Within PET-OMAD-S (machine-learned potential), LaPdGa5 (space group P4/mmm) is found to have an atomic volume of 19 Å^3/atom.
Within r²SCAN, ZnAl2O4 spinel (-1.5% biaxial strain in the (001) plane) is found to have an atomic volume of 9 Å^3/atom. In experiments on unstrained ZnAl2O4 (Fd-3m), the volume is 9.46 Å³/atom (diffraction).
Within r²SCAN, Pt5Zn (space group C2/m) is found to have an atomic volume of 15 Å^3/atom.
Within HSE06, Ta2Mn (space group I4/mmm) is found to have an atomic volume of 16 Å^3/atom.